Task: estimate the PBE+D3(BJ) result for WMoSe4 (P-6m2).
Answer: average volume per atom 19.8 Å³/atom

Task: estimate the rev-vdW-DF2 result for cubic La4Se3S (Pm-3m).
Answer: average volume per atom 27.7 Å³/atom

Task: estimate the BLYP result for rhombohedral Ga6As (R-3m).
Answer: average volume per atom 26.5 Å³/atom

Q: What does DFT (PBEsol) give for hexagonal RbCdCl3 (rubidium cadmium chloride) (P63mc)?
A: The average volume per atom is 28.3 Å³/atom.
In the lab, RbCdCl3 (Pnma) shows a volume of 26.90 Å³/atom (diffraction).

Q: What does PET-OMat-S (machine-learned potential) give for tetragonal Nb2TaTiN4 (P4/mmm)?
A: The average volume per atom is 10.7 Å³/atom.

Task: estimate the DFT (PBEsol) result for CdAl2SiO6 (P-6m2).
Answer: average volume per atom 11.2 Å³/atom

Q: What does rVV10 give for trigonal PtWSe4 (P3m1)?
A: The average volume per atom is 22.5 Å³/atom.

Task: estimate the DFT (PBEsol) result for cubic Fe4YLa3O12 (Im-3m).
Answer: average volume per atom 10.9 Å³/atom

Task: estimate the DFT (r2SCAN) result for Ba2SnTiO6 (Pmm2).
Answer: average volume per atom 13.6 Å³/atom

Task: estimate the SevenNet-0+D3(BJ) (machine-learned potential) result for rhombohedral HfMg2SiO6 (R3).
Answer: average volume per atom 10.1 Å³/atom

Q: What does PBE+U give for monoclinic Ni3FeNa4O8 (C2/m)?
A: The average volume per atom is 10.5 Å³/atom.

Q: What does DFT (PBE) give for rhombohedral NiCo2RuSi4 (R-3m)?
A: The average volume per atom is 11.4 Å³/atom.

Task: estimate the PET-OMat-S (machine-learned potential) result for monoclinic VNb3TaN5 (Cm).
Answer: average volume per atom 10.6 Å³/atom

Q: What does MACE-MPA-0 (machine-learned potential) give for B2 GdMg (Pm-3m)?
A: The average volume per atom is 27.9 Å³/atom.
Measurements on it find a volume of 27.96 Å³/atom (diffraction).

Q: What does PET-OMAD-S (machine-learned potential) give for monoclinic Nb6As5P (C2) (+1% biaxial strain in the (001) plane)?
A: The average volume per atom is 17.2 Å³/atom.

Task: estimate the DFT (PBEsol) result for titanium aluminum carbide 312 MAX phase (+1.5% uniaxial strain along [0001]).
Answer: average volume per atom 12.6 Å³/atom

Task: estimate the MACE-MPA-0 (machine-learned potential) result for Cd2BiAsTe6 (P31m).
Answer: average volume per atom 32.8 Å³/atom

Task: estimate the DFT (PBEsol) result for In2BSb3 (P-3m1).
Answer: average volume per atom 23.3 Å³/atom

Task: estimate the DFT (PBEsol) result for rock-salt TiN (Fm-3m).
Answer: average volume per atom 9.3 Å³/atom
As measured, it has a volume of 9.51 Å³/atom (diffraction).

Q: What does DFT (PBE) give for orthorhombic CoIrSi2 (Pmc21)?
A: The average volume per atom is 12.9 Å³/atom.

Task: estimate the rigid-ion Morse (force field) result for Zn2Sn3O8 (P63mc) (-1% biaxial strain in the (0001) plane).
Answer: average volume per atom 11.9 Å³/atom

Task: estimate the EAM (force field) result for tetragonal CuPt2 (I4/mcm).
Answer: average volume per atom 13.7 Å³/atom

Q: What does DFT (r2SCAN) give for trigonal Zn2SSe (P3m1)?
A: The average volume per atom is 21.1 Å³/atom.

Q: What does DFT (PBEsol) give for tetragonal SnHfCd2O6 (P4/m)?
A: The average volume per atom is 12.5 Å³/atom.